Simulation summary

TPSS predicts that hexagonal Mg14AgSb (No. 187) (-1% uniaxial strain along [0001]) has a mean density of states in a window of roughly ±0.4 eV centred on EF of 0.385 states/eV per atom.
PBEsol gives rhombohedral scandium sesquioxide (Sc2O3) (No. 166) (on the lattice of V2O3) an avg. NN distance rNN of 1.881 Å and a ⟨d⟩ from the Sc site to its 3 NNs of 1.881 Å.
PBE+D3(BJ) gives W2Ta2S3Se5 (P3m1) an E_form of -0.81 eV atom⁻¹.
r2SCAN gives rhombohedral Ca2SrP2O8 (No. 166) (+2.4% uniaxial strain along [0001]) (remark: doubtful) a mh* (harmonic average over directions) of 2.007 m_0.
r2SCAN predicts that rhombohedral AuCuSn2 (No. 146) (+2% biaxial strain in the (0001) plane) has a cell parameter a of 7.549 Å, a c-axis lattice parameter of 15.65 Å, a ρ of 9.634 g/cm3, an avg. NN distance rNN of 2.651 Å, a distance from copper to the closest atom in its first coordination shell of 2.464 Å and a longest center-to-vertex distance in the Cu coordination polyhedron of 2.928 Å.
PBE predicts that half-Heusler IrMnSb has a mean density of states in a window of roughly ±0.2 eV centred on EF of 0.574 states/eV per atom, a mean Fermi speed of 4.240 10⁵ m/s, a spin polarisation of the electronic states near the Fermi level of 24.48 % and a largest local spin magnetic moment μ_spin of 3.923 Bohr magnetons.
EAM (force field) predicts that orthorhombic ordered W0.5Mo0.5 (No. 65) (-1.5% biaxial strain in the (010) plane) has an atomic volume of 15.6 Å³/atom.
PBEsol predicts that CSi2 (I4/mmm) has an atomic volume of 15.9 Å³/atom.
PBEsol gives TaNbSe8 (P422) a lowest ω_opt(Γ) (< 0 if imaginary) of 91.83 cm^-1.
PBEsol predicts that SrCd2As2 (P-3m1) (on the lattice of SrCd2P2) has a lowest ω_opt(Γ) (< 0 if imaginary) of 66.41 cm^-1.
PBEsol+D3(BJ) gives tetragonal ordered AuI0.5Br0.5 (No. 109) a mh* (harmonic average over directions) of 1.016 m_0.
PBE gives rhombohedral ordered ZnS0.6Te0.4 (No. 160) (remark: doubtful: the gap is so narrow that the bands may be inverted) an electron effective mass of 0.10 m_0.
RPBE predicts that MnZn (Pm-3m) (remark: not the ground state) has a magnetization M of 1.55 Bohr magnetons per atom.
PBE gives Al7P3As4 (C2) a mh* (harmonic average over directions) of 0.284 m_0.
r2SCAN gives InGaN2 (P3m1) (-1.5% biaxial strain in the (0001) plane) a calculated Eg of 0.65 eV. As measured, In0.5Ga0.5N (alloy, wurtzite, P63mc) has a band gap of 1.75 eV (film, 295 K, optical absorption).
TPSS gives hexagonal ordered Zr0.5Hf0.5N (No. 187) a mean density of states in a window of roughly ±0.2 eV centred on EF of 0.268 states/eV per atom.